Calculated properties

| compound | symmetry | system | lab value | method | bulk modulus K [GPa] |
|---|---|---|---|---|---|
| Ge4S5TeSe2 | Cm, No. 8 | - | - | PET-OMat-S (machine-learned potential) | 44 |
| PtCo3Fe2 | Cmmm, No. 65 | - | - | EAM (force field) | 226 |
| GaIn7P6As2 | Pm, No. 6 | - | - | MACE-MPA-0+D3(BJ) (machine-learned potential) | 70 |
| HgPt2Te3 | P-3m1, No. 164 | - | - | MACE-MPA-0 (machine-learned potential) | 51 |
| Sn6AgInAu4 | P3m1, No. 156 | - | - | PET-OMat-S (machine-learned potential) | 58 |
| epsilon-FeSi | P213, No. 198 | - | bulk modulus 173 GPa (B20, ultrasonic spectroscopy) | PET-OMat-S (machine-learned potential) | 218 |
| fcc Ti | - | - | Ti (α, P63/mmc): bulk modulus 108.4 GPa | AM05 | 113 |
| Cs3NaBrICl2 | P4/mmm, No. 123 | - | - | PET-OMat-S (machine-learned potential) | 11 |
| SnPbI4 | R-3m, No. 166 | - | - | rev-vdW-DF2 | 14 |
| In4Se3S | P-3m1 | P-3m1 order with 17% unlike pairs | - | PET-OMAD-S+D3(BJ) (machine-learned potential) | 36 |
| Mg2SSe | P-4m2, No. 115 | - | - | PET-OMat-S+D3(BJ) (machine-learned potential) | 54 |
| AlAgLi2 | F-43m, No. 216 | - | - | rev-vdW-DF2 | 50 |